Computed values

crystal	space group	case	theory	remark	result	measured
GdCa₄Se₅	#87	temperature: 300, mass of: Gd, mass: 40.1	Boltzmann equation in r²SCAN, with Gd's mass set to 40.1	without scattering by electrons or spins; metallic, and in good metals electrons carry most of the heat; the lattice part leaves out scattering by electrons, so may be too high	mean lattice thermal conductivity at 300 K by the Boltzmann equation in r2SCAN, with one element's mass changed 16.43 W/(m K); lattice thermal conductivity in its best direction at 300 K by the Boltzmann equation in r2SCAN, with one element's mass changed 17.61 W/(m K); lattice thermal conductivity in its worst direction at 300 K by the Boltzmann equation in r2SCAN, with one element's mass changed 15.83 W/(m K); ratio of the best direction's lattice thermal conductivity to the worst's at 300 K by the Boltzmann equation in r2SCAN, with one element's mass changed 1.11; mean lattice thermal conductivity with one isotope of each element at 300 K by the Boltzmann equation in r2SCAN, with one element's mass changed 17.97 W/(m K); lattice thermal conductivity along a at 300 K by the Boltzmann equation in r2SCAN, with one element's mass changed 15.83 W/(m K)	-
AlSiCN	#156	-	AMSET without the carriers' screening of phonons (r²SCAN's bands fitted to HSE06's, with spin-orbit coupling)	-	mobility of holes at 600 K by AMSET 21 cm²/(V s); peak power factor with holes at 600 K by AMSET 13.9 μW/(cm K²); Seebeck coefficient with 10¹⁹ holes per cm³ at 600 K by AMSET 445 μV/K; peak figure of merit with holes at 600 K for an assumed lattice 0.61; mobility of holes at 600 K by AMSET along the second-best axis 30 cm²/(V s); rate at which polar phonons scatter holes in the pure crystal at 600 K 60.5 per ps	-
hexagonal delafossite FeAgO₂	-	-	r²SCAN+U	-	volume 12.5 Å³ per atom	FeAgO2 (R-3m): volume 12.39 Å³/atom (diffraction)
TaInBa₂O₆	#225	-	r²SCAN's bands fitted to HSE06's (with spin-orbit coupling)	-	band gap of the bands used, in HSE06 with spin-orbit coupling 5.84 eV	-
kagome Sn₂Fe₃	-	-	r2SCAN	-	volume 16.4 Å³ per atom	-
MgS	F-43m	-	r2SCAN	-	formation energy -1.65 eV per atom	MgS (Fm-3m): formation enthalpy -347 kJ/mol (298 K)
VCu₃Se₄	#215	-	Boltzmann equation in r²SCAN+rVV10	-	share of the lattice thermal conductivity that is tunnelling between modes at 300 K by the Boltzmann equation in r2SCAN 0.89 %; ratio of the best direction's lattice thermal conductivity to the worst's at 300 K by the Boltzmann equation in r2SCAN 1.00; lattice thermal conductivity in its worst direction at 300 K by the Boltzmann equation in r2SCAN 7.80 W/(m K); mean width of the phonons, as a share of their frequency, at 300 K by the Boltzmann equation in r2SCAN 1.25 %; mean lattice thermal conductivity at 300 K by the Boltzmann equation in r2SCAN 7.80 W/(m K)	thermal conductivity 5.79 W/(m K) (295 K, home-made apparatus)
scheelite-type VLuO₄	-	temperature: 300, grain: 20	r2SCAN	-	lattice thermal conductivity in its best direction at 300 K by the Boltzmann equation in r2SCAN 6.73 W/(m K); mean lattice thermal conductivity with one isotope of each element at 300 K by the Boltzmann equation in r2SCAN 6.30 W/(m K); share of the heat-carrying phonons' scattering that is by four-phonon collisions at 300 K by the Boltzmann equation in r2SCAN 2.8 %; free path beyond which half of the heat is carried at 300 K by the Boltzmann equation in r2SCAN 34.3 nm; lattice thermal conductivity along a at 300 K by the Boltzmann equation in r2SCAN 6.73 W/(m K); lattice thermal conductivity along b at 300 K by the Boltzmann equation in r2SCAN 6.73 W/(m K)	VLuO4 (zircon type, I41/amd): thermal conductivity 7.96 W/(m K) (along a)
spinel Fe₂MnO₄	-	-	r²SCAN+U with the gap of HSE06, with independent particles	-	film's extinction coefficient k at 248 nm 0.79; film's refractive index n at 248 nm 1.75	-
GaZn₂NaSe₄(001) surface	#121	-	r2SCAN	-	surface energy 0.45 J/m²	-
AgBr2	C2/m	-	r2SCAN	-	resistivity at 300 K of a square wire 8 nm wide in r2SCAN, with any correction for spin-orbit coupling 102.3 μΩ cm; Drude lifetime of the electrons at 300 K 4.92 fs; phonon-limited resistivity at 77 K by Ziman's formula in r2SCAN, with any correction for spin-orbit coupling 21.79 μΩ cm; plasma energy in r2SCAN 3.16 eV; rise of the phonon-limited resistivity with temperature at 300 K in r2SCAN, with any correction for spin-orbit coupling 0.342 % per K; ratio of the highest to the lowest resistivity by direction in r2SCAN, with any correction for spin-orbit coupling 239.44	-
BeSiAsP	#9	-	strained cells' levels (r²SCAN, without spin-orbit coupling)	-	electrons' deformation potential 2.7 eV	-
VCrO₄-III	-	temperature: 300, grain: 50	Boltzmann equation in PET-OMat, on a structure that the potential relaxed and DFT didn't	without scattering by spins	mean lattice thermal conductivity at 300 K by the Boltzmann equation in a learned potential 22.41 W/(m K); lattice thermal conductivity in its best direction at 300 K by the Boltzmann equation in a learned potential 24.12 W/(m K); lattice thermal conductivity in its worst direction at 300 K by the Boltzmann equation in a learned potential 20.43 W/(m K); ratio of the best direction's lattice thermal conductivity to the worst's at 300 K by the Boltzmann equation in a learned potential 1.18; mean lattice thermal conductivity with one isotope of each element at 300 K by the Boltzmann equation in a learned potential 22.52 W/(m K); lattice thermal conductivity along a at 300 K by the Boltzmann equation in a learned potential 24.12 W/(m K)	-
SnTi₉O₂₀	#12	-	HSE06	-	calculated band gap with spin-orbit coupling 3.44 eV	-
Sn₄As₃	#220	-	r²SCAN+rVV10	-	net magnetic moment 0.00 μB per atom	-
YTi2Fe9	P4/mbm	-	r2SCAN	-	volume 14.0 Å³ per atom	-
Ga₂Sr₂S₅	#61	-	r²SCAN+rVV10	-	shear modulus 27 GPa; Young's modulus 68 GPa	-
ZrBaN₂	#129	-	r2SCAN	-	net magnetic moment 0.00 μB per atom	-
V3Fe4Ga	R-3m	-	OFR2	-	formation energy -0.22 eV per atom	-
VZrO₄	#12	-	r²SCAN+U	the magnetic order is undecided	largest atomic moment 0.74 μB; magnetisation 0.00 T; lead of parallel spins over the best other order 0.0 meV per magnetic atom	-
MnFeSi2	P21	-	r²SCAN+DMFT at 600 K with a fixed double counting	-	daylight transmittance of a metal's 10 nm film by DMFT 30 %; paramagnet's gap in DMFT's optics 0.0 eV; weight of the conductivity under 0.5 eV by DMFT, as a share of the bands' 91 %; absorption coefficient at 5000 nm by DMFT 16.3 per μm; reflectance at 5000 nm by DMFT 74 %; solar absorptance of a flat surface by DMFT 53.7 %	-
Gd3InO6	Ia-3	-	r2SCAN	-	density 7.50 g/cm³; energy above competing phases 43 meV/atom; cohesive energy 6.36 eV/atom	-
ScZrNi2SnSb	R3m	-	r2SCAN	-	highest vibration at Γ, without the longitudinal shift 244 cm⁻¹; lowest optical vibration 120 cm⁻¹; root-mean-square frequency of the vibrations 183 cm⁻¹	-
Al₅As₃S₃	#25	-	HSEsol	-	net magnetic moment 0.00 μB per atom	-